compound, symmetry, case, theory, remark, result, measured
MgCdTe2, R3m, -, PET-OMAD-S (machine-learned potential), -, B0 38 GPa, -
WTaNb2C4, P4/mmm, on the lattice of HfTaNb2C4, PBEsol, doubtful, DOS within ~0.2 eV of EF 0.397 states/eV per atom, -
SrZn5, P6/mmm, -, LDA, -, atomic volume 16.9 Å³/atom, SrZn5 (Pnma): volume 19.59 Å³/atom (diffraction)
AlB2-type ScB2, P6/mmm, +4.5% shear strain between [11-20] and [0001], r2SCAN, -, bulk resistivity at room temperature 9.0 μΩ-cm, unstrained ScB2 (P6/mmm): resistivity 15 μΩ cm (295 K)
GaAl2P3, I-4m2, +1.6% uniaxial strain along [001], PBEsol, without LO-TO splitting, highest optical phonon frequency at Γ 449 1/cm, -
fluorite-type PtGa2, -, +2% biaxial strain in the (110) plane, r2SCAN, -, electron-phonon interaction constant lambda 0.707; electronic mean free path at T = 300 K 7.718 nm, -
L12 Ag3Mg, Pm-3m, -, PBEsol, -, volumetric mass density 8.515 g cm⁻³; avg. NN distance rNN 2.884 angstrom; a 4.079 angstrom; ⟨d⟩ from the Mg site to its 12 NNs 2.884 angstrom, a = 4.109 Å (diffraction)
AuCuAl2, P2/m, -, r2SCAN, -, DOS within ~0.2 eV of EF 0.288 states/eV per atom; mean magnitude of the group velocity on the Fermi surface 9.512 10⁵ m/s, -